First-principles data

In3Al2BN6 in P31m, +1% uniaxial strain along [0001] / PBE / volume 12.4 Å³/atom
Ag<sub>2</sub>VNbO<sub>6</sub> in R3 / PET-OMat-S (machine-learned potential) / volume 12.2 Å³/atom
CuP2 in P21/c, +1% biaxial strain in the (010) plane / PBE / volume 16.5 Å³/atom; vs measured: unstrained CuP2 (P21/c): volume 16.14 Å³/atom (diffraction)
Ga<sub>5</sub>AlAs<sub>6</sub> in R3 / PET-OMat-S (machine-learned potential) / volume 23.8 Å³/atom
CaLa2SnO6 in R-3 / SevenNet-l3i5 (machine-learned potential) / volume 15.0 Å³/atom
39R-SiC, (0001) biaxial strain, ε = +1.5% / PBEsol / volume 10.6 Å³/atom; vs measured: unstrained SiC (P3m1): volume 10.33 Å³/atom (diffraction)
L10 PdFe in P4/mmm / CHGNet 0.3.0 (machine-learned potential) (remark: doubtful: it relaxed to a cell whose proportions differ from the given one's by over 8%) / volume 13.9 Å³/atom
SnCd<sub>2</sub>SeTe<sub>2</sub> in P3m1 / rev-vdW-DF2 / volume 27.7 Å³/atom
CuGaCd in Pmmm / LDA / volume 17.3 Å³/atom
In4TeSe2S in P3m1 / PBE+D3(BJ) / volume 29.9 Å³/atom
Sn<sub>2</sub>ZnTe<sub>3</sub> in P-3m1 / SevenNet-0 (machine-learned potential) / volume 29.6 Å³/atom
Si<sub>2</sub>C<sub>3</sub> in R3m, at a pressure of 6 GPa / rev-vdW-DF2 / volume 9.4 Å³/atom
TiSb in P6<sub>3</sub>/mmc / PET-OMat-S (machine-learned potential) / volume 21.9 Å³/atom
LaIr<sub>5</sub> in P6/mmm / PET-OMat-S (machine-learned potential) / volume 18.1 Å³/atom; vs measured: volume 17.63 Å³/atom (diffraction)
Sr<sub>2</sub>HfSnO<sub>6</sub> in C2/m / PBEsol / volume 13.5 Å³/atom
Rb<sub>2</sub>SeBr<sub>6</sub> in Fm-3m / PBEsol / volume 31.9 Å³/atom
CsCl-type NiZr / PET-OMat-S (machine-learned potential) / volume 16.5 Å³/atom; vs measured: NiZr (Cmcm): volume 16.65 Å³/atom (diffraction)
Na6SiWO8 in P2, +0.5% biaxial strain in the (100) plane / PET-OMAD-S (machine-learned potential) / volume 11.9 Å³/atom
InGa<sub>2</sub>AlS<sub>6</sub> in R3 / MACE-MPA-0 (machine-learned potential) / volume 19.4 Å³/atom
Hg<sub>2</sub>SeTe in P3m1 / LAK / volume 34.8 Å³/atom
Hf<sub>2</sub>Zr<sub>3</sub>Ti<sub>3</sub>Si<sub>8</sub> in Pmm2, at a pressure of 6 GPa / r2SCAN / volume 16.0 Å³/atom
InCu7O4 in C2/m, -1% biaxial strain in the (001) plane / r2SCAN / volume 14.1 Å³/atom
CdZnO<sub>2</sub> in P3m1, (0001) biaxial strain, ε = +2.25% / LDA / volume 13.7 Å³/atom
TiS in P63/mmc / r2SCAN / volume 14.9 Å³/atom; vs measured: volume 15.18 Å³/atom (diffraction)
LuNbO4 in Cmmm / r2SCAN / volume 12.8 Å³/atom
Ba3SnTi2O9 in P4/mmm, +1% biaxial strain in the (100) plane / CHGNet 0.3.0 (machine-learned potential) / volume 13.8 Å³/atom
Ni<sub>2</sub>GeSi in Pmn2<sub>1</sub>, [100] axis strained uniaxially by -3.6% / PBE / volume 12.9 Å³/atom
GeSi<sub>7</sub> in R3 / GFN1-xTB (tight binding) / volume 20.5 Å³/atom
SnSi<sub>2</sub>CGe<sub>2</sub> in Imm2, (001) biaxial strain, ε = -1.2% / PET-OMat-S (machine-learned potential) / volume 19.4 Å³/atom
MoGeSi in Cmcm, (010) biaxial strain, ε = +2% / PBE / volume 14.9 Å³/atom
La2ScAlO6 in R-3, +0.8% biaxial strain in the (0001) plane / PBEsol / volume 12.0 Å³/atom
HfW<sub>2</sub>MoN<sub>4</sub> in P-3m1, (10-10) biaxial strain, ε = -1.5% / PBE / volume 10.4 Å³/atom